First-principles data

| formula | symmetry | theory | V/N [A^3/atom] | measured |
|---|---|---|---|---|
| NbC | P-6m2 | DFT (LDA) | 11.2 | NbC (Fm-3m): volume = 11.16 Å³/atom (diffraction) |
| AlGa2InSb2As2 | Cm | SevenNet-l3i5 (machine-learned potential) | 28.2 | - |
| nickel aluminum silicide Ni6AlSi | P4/mmm | PET-OMat-S (machine-learned potential) | 11.0 | - |
| SiSn | P-6m2 | DFT-PBEsol | 26.8 | - |
| Al3InAs2P2 | C2 | PET-OMAD-S (machine-learned potential) | 22.8 | - |
| 1T-hafnium disulfide | P-3m1 | optB88-vdW | 21.8 | - |
| fcc platinum | - | PET-OMat-S (machine-learned potential) | 15.6 | volume = 15.08 Å³/atom (diffraction) |
| B2 FeCo | Pm-3m | DFT-PBE | 11.5 | volume = 11.66 Å³/atom (diffraction) |
| Rb2ScTlCl6 | Fm-3m | DFT (LDA) | 30.5 | - |
| Sb4SeS3I4 | Pm | PET-MAD-S 1.6+D3(BJ) (machine-learned potential) | 30.5 | - |
| Cd4ZnHgSSe5 | P1 | PET-OMat-S+D3(BJ) (machine-learned potential) | 27.2 | - |
| La-Ga compound LaGa2 | P6/mmm | PET-OMat-S (machine-learned potential) | 24.1 | volume = 23.79 Å³/atom (diffraction) |